Computed values

1. Hg3SSe2 in Cmc21, (100) surface, 12.8 Å film: PET-OMat-S+D3(BJ) (machine-learned potential) surface energy σ 0.27 J m-2
2. Mg₂SiO₄ in Cmc2₁, no. 36, Ru on the Si site (Ru_Si), 1 in 6: WC (remark: doubtful: it includes the strain energy of another functional's geometry) substitution energy 5.42 eV
3. KTaN2 in I-42d: PBEsol calculated width of the largest electronic gap close to E_F 2.657 eV, calculated HOMO-LUMO gap 2.657 eV; vs measured: KTaN2 (Pbca): band gap = 2.5 eV (powder, diffuse reflectance)
4. CdI₂, Hg on the Cd site (Hg_Cd) in a sheet, 1 in 16: HISS E_vac − E_VBM 7.29 eV
5. TaCu₅, slab cut parallel to the (101) plane, about 10 Å thick ({301} on the underlying tetragonal axes), with Pt for the outermost Cu: rev-vdW-DF2 work function 5.36 eV
6. AuCuSi in F-43m: vdW-DF3-opt1 atomic volume 15.8 A^3/atom
7. La2ZrO5 in Cmcm, neutral Li interstitial, 32-atom cell, from the pure elements: HSE06 (remark: doubtful: it includes the strain energy of another functional's geometry) formation enthalpy 0.56 eV
8. ordered In₀.₆Ga₀.₄P (100) in I-4m2, no. 119, 8.0 Å film: HSE06 conduction band minimum below the vacuum level 3.73 eV
9. Cu2HgI4 in P-42m, neutral I vacancy, 28-atom cell, from the pure elements: MACE-MPA-0 (machine-learned potential) formation enthalpy 1.22 eV
10. Ti₂Pd₂GaBi in I-42d, no. 122: TASK harmonic mean of the directional hole effective masses 0.825 mₑ
11. ScHfZr6 in P-6m2, Ta substituting for Zr (site 1 of 2), 1 in 18: r²SCAN lattice parameter along the a axis 6.462 Å, c-axis length 5.102 Å, average nearest-neighbor distance at the 12-coordinate dopant site 3.155 Å, atomic volume change ΔΩ/Ω_0 -1.242 %
12. KIn₂ClBr₂ in I4/mmm, no. 139: optB86b-vdW (remark: doubtful: it includes the strain energy of another functional's geometry) ΔH_f -1.27 eV per atom
13. EuMg₂Sb₂ in P-3m1, no. 164, As on the Sb site (As_Sb), 25% As: PBEsol DOS near E_F (about ±0.4 eV) 1.386 states/eV per atom, spin polarisation near the Fermi level 96.96 %, total spin moment m_s of the cell 14 Bohr magnetons, highest spin moment of any atom 6.862 Bohr magnetons
14. rock-salt PbTe in Fm-3m: HSE06 calculated E_g 1.19 eV; vs measured: band gap = 0.3 eV (rock-salt)
15. Ti2Ni in I4/mcm, neutral Ni-on-Ti antisite, 24-atom cell: PBEsol DOS near E_F (about ±0.4 eV) 1.363 states/eV per atom
16. Sn₂ZrF₈ in C2/m, no. 12, Bi on the Sn site (Bi_Sn), 1 in 6: HSE06 (remark: doubtful: differences from other cells or methods may come from unequal k-meshes, smearings or other settings) highest spin moment of any atom 0.241 Bohr magnetons